DFT results

| Compound | Symmetry | System | Theory | Remark | Result | experiment |
|---|---|---|---|---|---|---|
| scheelite-type calcium molybdenum oxide | I4₁/a | - | HSE06 | - | calculated smallest direct gap 4.676 eV | band gap 3.87 eV (powder, optical band gap) |
| 87R-carborundum | - | (0001) plane strained biaxially by +0.8% | r2SCAN | - | volume 10.5 Å³ per atom | unstrained SiC (R3m): volume 10.35 Å³/atom (diffraction) |
| Pd₂Pt₂GeSi₃ | Pm | - | MACE-MPA-0 (machine-learned potential) | - | formation energy -0.58 eV per atom | - |
| Zn₄CdSe₃Te₂ | Cm | - | PBEsol | doubtful | hole mass (harmonic mean over directions) 0.189 m_e | - |
| FeCSi | C2/m | - | MACE-MPA-0 (machine-learned potential) | not the ground state; doubtful: it relaxed to a cell whose proportions differ from the given one's by over 8% | lowest optical phonon at the zone centre (negative if imaginary) 101.6 cm⁻¹ | - |
| AuAgSi4P4 | P2/c | - | r2SCAN | - | calculated band gap 0.00 eV | - |
| AuPd3 | Cmmm | - | r2SCAN | - | transverse speed of sound in a polycrystal 1.652 km/s; elastic Debye temperature 223.0 K | - |
| silver gold aluminum oxide AgAu₃Al₄O₈ | Imm2 | - | MACE-MPA-0 (machine-learned potential) | - | formation energy -2.03 eV per atom | - |